Computed values

DFT-r2SCAN gives MoV2Ti (Fm-3m) a ρ of 6.958 g cm⁻³, a mean NN distance of 2.670 angstrom, a cell parameter a of 6.167 angstrom and a mean V-site bond distance (CN = 8) of 2.670 angstrom.

optPBE-vdW predicts that InMoOCl4 (C2) has an atomic volume of 24.9 Å3/atom.

DFT-r2SCAN predicts that CaLiBN2 (I-4m2) has a heat of formation of -1.15 eV/atom.

BEEF-vdW gives Al2Fe3Si (P4/mmm) (remark: doubtful: it relaxed to a cell whose proportions differ from the given one's by over 8%) a magnetic moment per atom of 0.16 μ_B/atom.

DFT-HSE06 predicts that Cu2BaSiS3Se (P1) has a theoretical band gap Eg of 2.48 eV.

PBEsol+D3(BJ) predicts that MgNaAs (R-3m) has a theoretical minimum vertical band gap of 1.019 eV.

Stillinger-Weber (force field) gives Zn3HgCd2S6 (P3m1) an atomic volume of 22.2 Å3/atom.

DFT (LDA) predicts that SrO (P63/mmc) (started as wurtzite) (remark: without LO-TO splitting) has an ω_max(Γ) of 337 cm^-1. Experimentally, SrO (Fm-3m) has a highest zone-centre phonon of 224.2 cm⁻¹ (TO mode).

PET-OMAD-S (machine-learned potential) predicts that Mg3Hg4S5Se2 (R3m) has an elastic modulus C44 of 10.80 GPa, a νH of 0.390, a speed of sound (longitudinal, polycrystalline) of 3.561 km s⁻¹, a polycrystalline transverse sound velocity of 1.515 km s⁻¹ and a Debye temperature from elastic constants of 174.2 K.

DFT-PBEsol gives InCuBa2 (Fm-3m) a near-Fermi-level density of states (DOS, window half-width ≈ 0.2 eV) of 0.857 states/eV per atom, an average band velocity magnitude at EF of 4.110 10⁵ m/s, a VRH shear modulus G of 10.81 GPa, an isotropic Young's modulus in the Voigt–Reuss–Hill (VRH) scheme of 28.59 GPa, an elastic modulus C11 of 34.88 GPa and an elastic modulus C12 of 22.88 GPa.

DFT (LDA) gives Cr3VS6 (R-3) (remark: not the ground state) a maximum site-projected spin moment of 2.686 μ_B.

DFT (LDA) gives TlV2 (I4/mmm) a near-Fermi-level density of states (DOS, window half-width ≈ 0.2 eV) of 0.721 states/eV per atom and an average band velocity magnitude at EF of 3.416 10⁵ m/s.

DFT-r2SCAN predicts that Mg2SeTe (I-42d) (at 3 GPa) has a cell parameter a of 6.079 angstrom, a c lattice constant of 12.11 angstrom, a ρ of 3.788 g cm⁻³, a mean NN distance of 2.583 angstrom, a smallest first-neighbour distance of magnesium of 2.535 angstrom and a longest Mg–neighbour distance in the first coordination sphere of 2.730 angstrom.

DFT-HSE06 gives CdPb2S3 (Immm) a ρ of 7.043 g cm⁻³, a mean NN distance of 2.801 angstrom, a cell parameter a of 4.056 angstrom, a lattice parameter b of 5.891 angstrom, a c lattice constant of 12.30 angstrom and a mean Cd-site bond distance (CN = 2) of 2.726 angstrom.

BEEF-vdW gives In3AlAs3Sb (Pmm2) an atomic volume of 30.0 Å3/atom.

DFT-r2SCAN predicts that TaCuRhZn (I-4m2) has a heat of formation of -0.22 eV/atom.